Computed values

monoclinic BaO3Sb (C2/m, monoclinic) (under uniaxial strain of +2.25% in the [001] direction) was studied in DFT-PBEsol, where its calculated lowest direct band-gap energy E_dir equals 1.550 eV. In the lab, unstrained BaO3Sb (breathing-distorted cubic perovskite, Fm-3m) shows a smallest direct gap of 2.54 eV (powder, 300 K, diffuse reflectance spectroscopy). C3H9ISn (P21/m) (at 1.5 GPa) was studied in DD-r²SCANH, where its calculated lowest direct band-gap energy E_dir equals 6.194 eV. Within evGW0@r²SCAN, orthorhombic perovskite yttrium orthoscandate (uniaxial [001] strain of -3%, laterally clamped) is found to have a calculated lowest direct band-gap energy E_dir of 7.359 eV and a median photon energy hν for optical transitions of 11.47 eV. Within PBE0, orthorhombic Ag2HfRb2Se4 (C222, orthorhombic) is found to have a calculated lowest direct band-gap energy E_dir of 3.699 eV and a median photon energy hν for optical transitions of 7.223 eV. tetragonal zinc selenate (I41/a, tetragonal) (under uniaxial strain of -0.75% in the [100] direction) was studied in r²SCAN+D4, where its calculated lowest direct band-gap energy E_dir equals 3.122 eV. C5H5Cl3Ti (P21/m) (at 1.5 GPa) was studied in HSE06+D3, where its calculated lowest direct band-gap energy E_dir equals 3.823 eV and its harmonic mean of the directional hole effective masses equals 3.949 m0. tetragonal scheelite bismuth orthovanadate (under uniaxial strain of -3% in the [001] direction) was studied in DFT-HSE06, where its calculated lowest direct band-gap energy E_dir equals 3.425 eV, its harmonic mean of the directional hole effective masses equals 1.025 m0, its energy difference ΔE with respect to the unstrained lattice equals 4.781 meV atom⁻¹ and its uniaxial stress σ (positive in tension) equals -4.055 GPa. Within mBJ, rhombohedral I6SnSr2 (R-3m, rhombohedral) is found to have a calculated lowest direct band-gap energy E_dir of 2.774 eV. monoclinic C16H28N2O2Hg (C2, monoclinic) was studied in RS-DDH (remark: doubtful: the k-mesh, or the interpolation on it, may be too coarse), where its calculated lowest direct band-gap energy E_dir equals 6.545 eV. Within PBEsol+D3(BJ), triclinic C14H8Hg2I4S6 (P-1, triclinic) is found to have a calculated lowest direct band-gap energy E_dir of 1.936 eV. tetragonal dicalcium germanate (I4/mmm, tetragonal) (at a pressure of 16 GPa) was studied in DFT-r2SCAN, where its calculated lowest direct band-gap energy E_dir equals 5.396 eV. rhombohedral O6ScY3 (R-3, rhombohedral) (under uniaxial strain of +1.5% in the [0001] direction) was studied in TPSSh, where its calculated lowest direct band-gap energy E_dir equals 5.592 eV. Y2ZnSnN4 (Pm) was studied in DFT-HSE06, where its calculated lowest direct band-gap energy E_dir equals 1.160 eV. tetragonal Ag5O4PTe (P4/nmm, tetragonal) was studied in DFT-HSE06, where its calculated lowest direct band-gap energy E_dir equals 1.727 eV. rhombohedral AgCa2Cl6Li (R3, rhombohedral) (-1% biaxial strain parallel to (0001)) was studied in DFT-PBEsol, where its calculated lowest direct band-gap energy E_dir equals 3.667 eV. orthorhombic ordered Ba0.5Sr1.5Ca2Bi2S (Amm2, orthorhombic) was studied in DFT-r2SCAN, where its calculated lowest direct band-gap energy E_dir equals 1.249 eV. Within DFT-PBEsol, orthorhombic ordered W0.75Mo0.25O3 (Pmm2, orthorhombic) (+1% equibiaxial strain in (010), other strain components zero) is found to have a calculated lowest direct band-gap energy E_dir of 0.314 eV. monoclinic C10H10F6ClN2P (C2/m, monoclinic) (applied [100]–[010] shear of +4.5%) was studied in HSE06+D3 (remark: doubtful: the differences between the cells may be largely numerical noise or rounding), where its calculated lowest direct band-gap energy E_dir equals 5.456 eV. monoclinic ordered MgHf0.5Zr0.5N2 (P2/m, monoclinic) (-1% biaxial strain parallel to (001)) was studied in r²SCANh, where its calculated lowest direct band-gap energy E_dir equals 2.073 eV. trigonal Ag2SeSrTe (P3m1, trigonal) (+3% biaxial strain parallel to (10-10)) was studied in DFT-HSE06, where its calculated lowest direct band-gap energy E_dir equals 1.006 eV, its energy difference ΔE with respect to the unstrained lattice equals 10.90 meV atom⁻¹ and its average in-plane normal stress (+ tensile, − compressive) equals 2.072 GPa. Within MN12-SX, trigonal Ga2In4Se3Te3 (P3m1, trigonal) (at a pressure of 2 GPa) is found to have a calculated lowest direct band-gap energy E_dir of 0.769 eV. Within DFT-HSE06, hexagonal NaNbS2 (P-6m2, hexagonal) is found to have a calculated lowest direct band-gap energy E_dir of 1.841 eV and a harmonic mean of the directional hole effective masses of 0.595 m0. Within DFT (LDA), triclinic CsS3Si (P-1, triclinic) is found to have a calculated lowest direct band-gap energy E_dir of 2.352 eV. trigonal Hf2Se10Sn2Zr (P-3m1, trigonal) (-1% biaxial strain parallel to (0001)) was studied in HSE06+D3, where its calculated lowest direct band-gap energy E_dir equals 1.691 eV, its energy difference ΔE with respect to the unstrained lattice equals 1.931 meV atom⁻¹ and its average in-plane normal stress (+ tensile, − compressive) equals -1.435 GPa. Within LMBJ, monoclinic Cs2Se5 (C2/m, monoclinic) is found to have a calculated lowest direct band-gap energy E_dir of 1.494 eV. hexagonal dilithium peroxide (P63/mmc starting geometry) was studied in DFT-PBEsol, where its calculated lowest direct band-gap energy E_dir equals 2.124 eV. When it is measured, the optical gap is 3.0 eV (powder, 295 K, UV/Vis diffuse reflectance). Hf2N2Se (P-3m1) was studied in vdW-DF3-opt1, where its calculated lowest direct band-gap energy E_dir equals 1.827 eV. Within DFT-HSE06, a 2D slab of ordered PbSe0.75Te0.25 is found to have a calculated lowest direct band-gap energy E_dir of 1.609 eV. Within GW (G0W0 from HSE06), trigonal ordered CsLaTe0.5Se1.5 (P3m1, trigonal) (+3% biaxial strain parallel to (11-20)) is found to have a calculated lowest direct band-gap energy E_dir of 3.253 eV. CH4N2Se (Pmc21) was studied in evGW0@r²SCAN, where its calculated lowest direct band-gap energy E_dir equals 5.694 eV. Within DFT-HSE06, orthorhombic SeTeZr (I212121, orthorhombic) is found to have a calculated lowest direct band-gap energy E_dir of 2.115 eV and a median photon energy hν for optical transitions of 4.675 eV. Within PBEsol+D3(BJ), orthorhombic STe2Zn3 (C222, orthorhombic) (-0.75% biaxial strain parallel to (001)) is found to have a calculated lowest direct band-gap energy E_dir of 0.299 eV.